GaAl5P3As3 (P3m1), +2% biaxial strain in the (0001) plane by r2SCAN meta-GGA => computed smallest direct gap 1.653 eV
SnSi7C8 (No. 8), +1% biaxial strain parallel to (001), zero out-of-plane strain by GGA-PBEsol => mean distance to the nearest neighbour 1.903 Å, shortest distance from Sn to its first shell of neighbours 2.096 Å, longest distance from Sn to its first shell of neighbours 2.143 Å
Co3Ni2Si10 (No. 166), under uniaxial strain of -3% in the [1-100] direction by DFT-LDA => computed band gap 0.00 eV
V2S5 (I4/mmm), at 1.5 GPa by DFT-LDA => density of states within about 0.2 eV of the Fermi level 0.656 states/eV per atom
hcp elemental ruthenium (No. 194), at 2 GPa by revTPSS => density of states within about 0.2 eV of the Fermi level 0.769 states/eV per atom, mean Fermi velocity 6.971 10⁵ m/s
Ho2Co2Si (No. 43) by GGA-PBE => lattice constant a 9.444 Å, lattice constant b 14.24 Å, lattice constant c 5.240 Å
platinum ditelluride (PtTe2), 2D form by HSE06 hybrid DFT => ionization potential 5.07 eV
InGa4Sb5 (No. 160), under uniaxial strain of -1.5% in the [0001] direction by GGA-PBEsol => mean transverse strain 0.403 %
matlockite (PbFCl) (P4/nmm) by GW (G0W0@LDA) => computed smallest direct gap 5.527 eV [measured: band gap 5.2 eV (single crystal, reflection spectroscopy)]
YInAl2As4 (No. 123) by RPBE => density of states within about 0.2 eV of the Fermi level 0.336 states/eV per atom
Ni2SeS (No. 187) by GGA-PBEsol (remark: doubtful: it includes the strain energy of another functional's geometry) => formation energy -0.31 eV per atom
InAlP2 (No. 115), under uniaxial strain of -1% in the [001] direction by GGA-PBE => energy relative to the unstrained cell 0.486 meV/atom, uniaxial stress, positive in tension -0.651 GPa